Simulation summary

| crystal | space group | system | measured | method | remark | maximum zone-center phonon frequency (no LO-TO splitting) [1/cm] |
|---|---|---|---|---|---|---|
| CsSiS3 | P-1 | +0.75% uniaxial strain along [100] | - | DFT-PBEsol | without LO-TO splitting | 548 |
| TaMoW2 | Fm-3m | - | - | SevenNet-0 (machine-learned potential) | without LO-TO splitting | 130 |
| CuScO2 | Pna21 | - | - | DFT-r2SCAN | without LO-TO splitting | 627 |
| Al2As4Ba2Mg | C2/m | - | - | DFT-PBEsol | without LO-TO splitting | 379 |
| AlInN2 | P-4m2 | +2% uniaxial strain along [100] | - | DFT-PBEsol | without LO-TO splitting | 622 |
| ILaN2Sn | P21/m | external pressure of 2 GPa | - | SevenNet-0+D3(BJ) (machine-learned potential) | doubtful: it relaxed to a cell whose proportions differ from the given one's by over 8%; without LO-TO splitting | 587 |
| Al4As4CdTe | R3m | lattice parameters set to CdAl4P4Te values | - | DFT-r2SCAN | without LO-TO splitting | 406 |
| wolframite-type magnesium molybdate | P2/c | - | - | BLYP | without LO-TO splitting | 850 |
| Ge2MoRu3 | P4/mmm | - | - | DFT-PBEsol | without LO-TO splitting | 264 |
| Y2ScAlN4 | R3m | - | - | DFT-PBEsol | without LO-TO splitting | 637 |
| BePbTe3Zn | Cc | lattice parameters set to BeZnCdTe3 values | - | DFT-r2SCAN | without LO-TO splitting | 487 |
| Cr3V | Immm | - | - | DFT-PBEsol | without LO-TO splitting | 350 |
| AsAuSi | R3m | - | - | DFT-r2SCAN | without LO-TO splitting | 485 |
| AlInTi4 | P-6m2 | - | - | MACE-MPA-0 (machine-learned potential) | without LO-TO splitting | 314 |
| Ir5Re | Cmmm | - | - | DFT-HSE06 | without LO-TO splitting | 218 |
| BrCsF2 | Pnnm | biaxially strained by +1.5% in the (010) plane | - | DFT-r2SCAN | without LO-TO splitting | 449 |
| ZnIn4N4S | R3m | -2% biaxial strain in the (0001) plane | - | DFT-PBEsol | without LO-TO splitting | 608 |
| D022 Ni3V | - | biaxially strained by +1.5% in the (001) plane | - | MEAM (force field) | without LO-TO splitting | 411 |
| CNb2Pb | P63/mmc | - | - | DFT-r2SCAN | without LO-TO splitting | 618 |
| Cu4K4S3Se | Imm2 | biaxially strained by -1.2% in the (010) plane | - | DFT-r2SCAN | without LO-TO splitting | 333 |
| La2NaO6Ta | P21/c | +3% uniaxial deformation along [100] | - | DFT-PBEsol | without LO-TO splitting | 721 |
| SiVW | I4mm | - | - | SevenNet-l3i5 (machine-learned potential) | without LO-TO splitting | 304 |
| rutile germanium dioxide | - | - | highest zone-centre phonon 873 cm⁻¹ (rutile-type, 300 K, micro-Raman spectroscopy) | SOGGA | without LO-TO splitting | 822 |
| carbon diselenide | Cmce | external pressure of 4.5 GPa | - | PET-OMAD-S+D3(BJ) (machine-learned potential) | doubtful: it relaxed to a cell whose proportions differ from the given one's by over 8%; without LO-TO splitting | 1259 |